At the optB88-vdW level, ZrTiV4Mo6 (space group No. 12) shows an electronic DOS in a window of about ±0.4 eV centered on the Fermi energy of 1.066 states/eV per atom.
At the MACE-MPA-0 (machine-learned potential) level, Ga3P2As (space group No. 119) shows a formation energy from the elements of -0.40 eV/atom.
At the PET-OMat-S (machine-learned potential) level, 3C-SiC (space group F-43m) (+1.5% biaxial strain in the (111) plane) shows an elastic strain energy of 7.856 meV per atom and an avg. in-plane stress (+ = tension) of 7.796 GPa.
According to r2SCAN+SOC, Y6Ru4AgAu (space group No. 139) has a formation energy from the elements of -0.49 eV/atom.
According to r2SCAN-L, Ti2TaAl3 (space group No. 47) has an electronic DOS in a window of about ±0.2 eV centered on the Fermi energy of 0.612 states/eV per atom.
According to PET-OMAD-S (machine-learned potential), Cd4SnTe5 (space group No. 71) (at the lattice parameters of Pb4SnTe5) has a lowest zone-centre optic mode frequency (negative when imaginary) of -50.46 cm⁻¹.
According to PBEsol, CuGe2As3 (space group No. 9) has a calculated E_gap of 0.00 eV.
At the PBEsol level, Cs2Na2HgP2 (space group R-3m) shows a bulk modulus of 16 GPa.
According to r2SCAN, Rb3Cd2Cl7 (space group No. 139) (remark: doubtful) has a hole conductivity effective mass (directional harmonic mean) of 2.010 m₀.
According to r2SCAN, Ba6ZrSe8 (space group Fm-3m) has an average high-frequency dielectric constant of 4.841, a direction-averaged n(0) of 2.200 and a Δn (n_e − n_o) of 0.000.
According to HSE06, MgHgZn2S4 (space group No. 160) has a calculated direct gap E_g,dir of 2.013 eV.
According to PBEsol, Ba2GeTe2F2 (space group P-4m2) (remark: without LO-TO splitting) has a highest optical phonon frequency at Γ of 247 cm⁻¹.
According to rVV10, TiSTe (space group No. 164) ((0001)-plane biaxial strain: -3%) has an average volume per atom of 22.4 Å³ per atom.
According to HSE06, CdPb3Se3Te (space group No. 160) has a calculated E_gap of 1.52 eV.
According to PBEsol, ScBr3 (space group Pm-3m) (remark: without LO-TO splitting) has a highest optical phonon frequency at Γ of 174 cm⁻¹.
According to M06-HF, wurtzite boron monophosphide (space group No. 186) ((0001)-plane biaxial strain: -2%) has a calculated direct gap E_g,dir of 7.747 eV. In experiments on BP (F-43m), the smallest direct gap is 4.25 eV (film, photo- and electroreflectance).